Calculated properties

Crystal & Symmetry & System & measured & Method & Remark & Result \\
\hline
TiVO4 & - & atomically thin sheet, biaxially strained in plane by -0.8% & - & DFT-PBE & - & density of states N(E) averaged over approximately E_F ± 0.2 eV 0.558 states/eV per atom; spin polarisation near the Fermi level 99.89 %; largest atomic spin magnetic moment 0.911 μ_B \\
1T-PtSSe & - & +0.8% equibiaxial strain in (0001) & - & PBE+D3(BJ) & doubtful & density of states N(E) averaged over approximately E_F ± 0.2 eV 0.152 states/eV per atom \\
ZrTiSi4 & F222 & +1.6% [010] uniaxial strain, lateral dimensions fixed & - & DFT-PBEsol & - & density of states N(E) averaged over approximately E_F ± 0.2 eV 0.363 states/eV per atom \\
MgCd2CoO4 & P3m1 & - & - & DFT-r2SCAN & not the ground state; doubtful & density of states N(E) averaged over approximately E_F ± 0.2 eV 0.088 states/eV per atom; spin polarisation near the Fermi level -80.96 % \\
Sn3Si3C2 & P3m1 & on the lattice of Ge3Si3C2 & - & DFT-PBEsol & - & density of states N(E) averaged over approximately E_F ± 0.2 eV 0.411 states/eV per atom \\
γ-TiAl & P4/mmm & - & - & DFT-PBEsol & - & density of states N(E) averaged over approximately E_F ± 0.2 eV 0.908 states/eV per atom; Fermi-surface average of v_F 3.677 10⁵ m/s \\
L12 Fe3Ga & - & -1.5% equibiaxial strain in (001) & unstrained Fe3Ga (Fm-3m): ordered moment = 1.7 μB (for Fe) & DFT-PBEsol & - & density of states N(E) averaged over approximately E_F ± 0.2 eV 0.530 states/eV per atom; Fermi-surface average of v_F 2.654 10⁵ m/s; spin polarisation near the Fermi level -11.36 %; largest atomic spin magnetic moment 2.303 μ_B; E(ε) − E(0) 2.423 meV atom⁻¹; ⟨σ_∥⟩ (tension positive) -2.272 GPa \\
Nb & Im-3m & - & - & DFT-r2SCAN & - & density of states N(E) averaged over approximately E_F ± 0.2 eV 1.447 states/eV per atom; Fermi-surface average of v_F 5.846 10⁵ m/s \\
4H hexagonal Ag & - & P63/mmc symmetry prior to optimization & Ag (Fm-3m): shear modulus = 30.3 GPa (293 K, isotropic aggregate), Poisson's ratio = 0.38 (bulk); Ag (fcc, Fm-3m): Young's modulus = 76 GPa (annealed) & SCC-DFTB (tight binding) & - & density of states N(E) averaged over approximately E_F ± 0.2 eV 0.339 states/eV per atom; Fermi-surface average of v_F 11.52 10⁵ m/s; Hill shear modulus 13.02 GPa; Young's modulus (Voigt–Reuss–Hill average) 37.53 GPa; structural energy difference ΔE relative to the fcc phase 1.75 meV atom⁻¹; ν_H 0.441 \\
TaSSe & - & atomically thin sheet & - & DFT-PBE & - & density of states N(E) averaged over approximately E_F ± 0.2 eV 0.806 states/eV per atom \\
CoFe & Cmmm & - & CoFe (ordered CsCl type, Pm-3m): ordered moment = 3.05 μB (for Fe, approximate) & DFT-PBEsol & - & density of states N(E) averaged over approximately E_F ± 0.2 eV 0.915 states/eV per atom; Fermi-surface average of v_F 3.571 10⁵ m/s; spin polarisation near the Fermi level -62.31 %; largest atomic spin magnetic moment 2.521 μ_B; E − E(CsCl-type) 41.34 meV atom⁻¹ \\
Nb4P2O & P-6m2 & - & - & DFT-PBEsol & - & density of states N(E) averaged over approximately E_F ± 0.2 eV 0.471 states/eV per atom \\